Measurements on bulk Al2SiO5 (Pnma) find a band gap of 9.1 eV (single crystal, XPS valence edge plus core-level electron energy loss onset). Calculations on the (001) surface of Al2SiO5 (Cmcm) (4.5 Å film) with PBE yield a calculated minimum direct energy gap of 2.882 eV. Experiment gives NaBiS2 (alloy, Fm-3m) a band gap of 1.4 eV (nanostructure, optical absorption). With HSE06@PBE, we obtain for NaBiS2 (R-3m) a calculated minimum direct energy gap of 2.249 eV. With HSE06, we obtain for the (11-20) surface of B2NP (P3m1) (4.3 Å film) a calculated minimum direct energy gap of 1.675 eV. Experiment gives bulk ZnSe0.5Te0.5 (alloy, F-43m) a band gap of 2.3 eV. Calculations on the (11-20) surface of Zn2SeTe (R3m) (4.2 Å film) with PBE0@PBE yield a calculated minimum direct energy gap of 3.945 eV. Calculations on a (010)-oriented Cd3 Se1 Te2 surface (Imm2) (6.9 Å thick film) with HSE06@PBE yield a calculated minimum direct energy gap of 2.158 eV. With r2SCAN, we obtain for a two-dimensional crystal of Mo1 O6 W1 (Pm) (1L) a calculated minimum direct energy gap of 2.479 eV. Experimentally, In0.5Ga0.5N (alloy, wurtzite, P63mc) has a band gap of 1.75 eV (film, 295 K, optical absorption). With HSE06@PBE, we obtain for a (010)-oriented Ga1 In1 N2 surface (Pmc21) (11.7 Å thick film) a calculated minimum direct energy gap of 1.429 eV. Measurements on CaF2 (Fm-3m) find a smallest direct gap of 11.7 eV (fluorite, single crystal, Γ15-Γ1 interband transition, above exciton peak, reflection spectra). Calculations on cubic CaF2 with r2SCAN+D4 yield a calculated minimum direct energy gap of 8.328 eV. Experimentally, GaTe (P63/mmc) has a smallest direct gap of 1.45 eV (film, optical transmission). Calculations on a two-dimensional crystal of beta-GaTe (2-layer) with HSE06@PBE yield a calculated minimum direct energy gap of 1.864 eV. Calculations on Sc2InN3 (I4/mmm) with r2SCAN yield a calculated minimum direct energy gap of 0.896 eV. Experimentally, bulk AlAs (zincblende, F-43m) has a smallest direct gap of 3.02 eV (300 K). With PBE0@PBE, we obtain for the (11-20) surface of wurtzite AlAs (P63mc) (16.2 Å film) a calculated minimum direct energy gap of 3.020 eV. With HSE06, we obtain for a (001)-oriented O4 Si1 Ti1 surface (P21) (4.8 Å thick film) a calculated minimum direct energy gap of 2.252 eV.